ThCr2Si2-type BaCo<sub>2</sub>As<sub>2</sub> was studied in DFT-PBEsol, where its V/N equals 19.0 Å³ per atom. Within DFT (LDA), WMoO6 (P4mm) is found to have a V/N of 13.6 Å³ per atom. Within DFT-PBEsol, Zn2SSe (P3m1) (+1.5% biaxial strain in the (0001) plane) is found to have a V/N of 21.2 Å³ per atom. Within MACE-MPA-0 (machine-learned potential), ordered PbSe<sub>0.5</sub>Te<sub>0.5</sub> (P4mm, No. 99) ([001] axis strained uniaxially by -0.5%) is found to have a V/N of 33.2 Å³ per atom. Co<sub>2</sub>CuIn (P3m1, No. 156) was studied in PET-OMat-S (machine-learned potential), where its V/N equals 14.2 Å³ per atom. Within revTPSS, ordered LiTa<sub>0.5</sub>Nb<sub>0.5</sub>O<sub>3</sub> (Fm-3m, No. 225) is found to have a V/N of 12.5 Å³ per atom. Experiment gives unstrained SiC (R3m) a volume of 10.33 Å³/atom (diffraction). 4H-silicon carbide ((0001) in-plane biaxial strain of -1.5%) was studied in Vashishta (force field), where its V/N equals 10.1 Å³ per atom. Within optB88-vdW, RuSi<sub>2</sub> (Fm-3m, No. 225) is found to have a V/N of 15.6 Å³ per atom. TaRuC<sub>2</sub> (P-6m2, No. 187) (pressure: 3 GPa) was studied in RPBE, where its V/N equals 10.7 Å³ per atom. Ni<sub>3</sub>Sn<sub>2</sub>Sb<sub>2</sub> (Cm, No. 8) was studied in DFT-PBEsol, where its V/N equals 17.8 Å³ per atom. As measured, BAs (F-43m) has a volume of 13.63 Å³/atom (diffraction). wurtzite boron arsenide was studied in DFT-PBE, where its V/N equals 13.9 Å³ per atom. gallium antimonide (GaSb) (R-3m, No. 166) (pressure: 2 GPa) was studied in revTPSS, where its V/N equals 22.0 Å³ per atom. Within DFT-PBE, SrPbSn<sub>2</sub>O<sub>6</sub> (I-42m, No. 121) ([001] axis strained uniaxially by +2%) is found to have a V/N of 14.0 Å³ per atom. InTaO<sub>2</sub> (R-3m, No. 166) was studied in PET-OMAD-S (machine-learned potential), where its V/N equals 16.3 Å³ per atom. Within PET-OMAD-S (machine-learned potential), hexagonal lithium zinc antimonide is found to have a V/N of 19.7 Å³ per atom. AlBP<sub>2</sub> (P-6m2, No. 187) was studied in DFT (LDA), where its V/N equals 19.9 Å³ per atom. Within DFT-PBEsol, InAsO4 (Cmmm) is found to have a V/N of 11.1 Å³ per atom. When unstrained PbCl2 (Pnma) is measured, the volume is 25.91 Å³/atom (diffraction). Within DFT (r2SCAN), lead chloride (PbCl<sub>2</sub>) (Fm-3m, No. 225) ([110] axis strained uniaxially by +3%) is found to have a V/N of 28.8 Å³ per atom. Ga<sub>2</sub>NSb (P-4m2, No. 115) was studied in DFT-PBEsol, where its V/N equals 18.4 Å³ per atom. manganese phosphorus trisulfide (MnPS<sub>3</sub>) (C2/m, No. 12) was studied in rev-vdW-DF2, where its V/N equals 19.9 Å³ per atom. Pd<sub>2</sub>LiAg<sub>3</sub>H<sub>4</sub> (Amm2, No. 38) was studied in DFT-PBE, where its V/N equals 11.4 Å³ per atom. Within DFT (LDA), SnSb<sub>2</sub>Se<sub>2</sub>Te<sub>2</sub> (R3m, No. 160) is found to have a V/N of 28.2 Å³ per atom. Measurements on KAlO2 (Pbca) find a volume of 14.35 Å³/atom (diffraction). Within DFT-PBEsol, potassium aluminate (KAlO<sub>2</sub>) (Fd-3m, No. 227) is found to have a V/N of 16.1 Å³ per atom. Y<sub>3</sub>Hf<sub>3</sub>CoHg<sub>2</sub> (Amm2, No. 38) ([010] axis strained uniaxially by -0.8%) was studied in PET-OMat-S (machine-learned potential), where its V/N equals 23.7 Å³ per atom. In experiments on unstrained Cu2ZnGeSe4 (I-42m), the volume is 21.73 Å³/atom (diffraction). copper zinc germanium selenide (Cu<sub>2</sub>ZnGeSe<sub>4</sub>) (I-4, No. 82) ((001) in-plane biaxial strain of -0.75%) was studied in PET-OMat-S+D3(BJ) (machine-learned potential), where its V/N equals 21.5 Å³ per atom. Within DFT-PBE, MnNiAl (P6<sub>3</sub>/mmc, No. 194) is found to have a V/N of 12.7 Å³ per atom. MnCoPdNi (Pmm2) (+4.5% biaxial strain in the (001) plane) was studied in MACE-MPA-0 (machine-learned potential), where its V/N equals 13.7 Å³ per atom. Within DFT-PBE, TaSbO<sub>5</sub> (Cmcm, No. 63) (pressure: 4.5 GPa) is found to have a V/N of 17.6 Å³ per atom. In<sub>3</sub>PAsSb (Cm, No. 8) ((001) in-plane biaxial strain of +2.25%) was studied in PBE+D3(BJ), where its V/N equals 30.0 Å³ per atom. Experiment gives unstrained CeRu2Si2 (I4/mmm) a volume of 17.15 Å³/atom (diffraction). CeRu₂Si₂ (cerium ruthenium silicide) (I4/mmm) ((001)-plane biaxial strain: -1.5%) was studied in SevenNet-0 (machine-learned potential), where its V/N equals 16.9 Å³ per atom. HfSiC2 (P3m1) was studied in PET-MAD-S 1.6 (machine-learned potential), where its V/N equals 13.1 Å³ per atom. Ta<sub>5</sub>NbN<sub>6</sub> (P-6, No. 174) ([11-20] axis strained uniaxially by +2.4%) was studied in PET-OMAD-S (machine-learned potential), where its V/N equals 11.4 Å³ per atom.